First-principles data

formula	space group	system	experiment	method	volume per atom [Å^3/atom]
BaTiAs2O8	C2/m, No. 12	-	-	MACE-MPA-0 (machine-learned potential)	16
WHfNbO6	P312, No. 149	-	-	PET-OMat-S (machine-learned potential)	13
ordered KRbSe0.5Te0.5	R3m, No. 160	-	-	r2SCAN	45
wurtzite InAs	P63mc	-4.5% biaxial strain in the (0001) plane	unstrained InAs (F-43m): volume = 27.79 Å³/atom (diffraction)	BEEF-vdW	28
Mg2CdZn3Te6	P3m1, No. 156	(0001) plane strained biaxially by +1.6%	-	r2SCAN	32
CaMgSi2N4	I-4, No. 82	-	-	r2SCAN	11
ZnIn2S2Se2	P1	at 2 GPa	-	PBEsol+D3	23
ordered Si0.25Ge0.75O2	P2/m, No. 10	-	-	r2SCAN+rVV10	9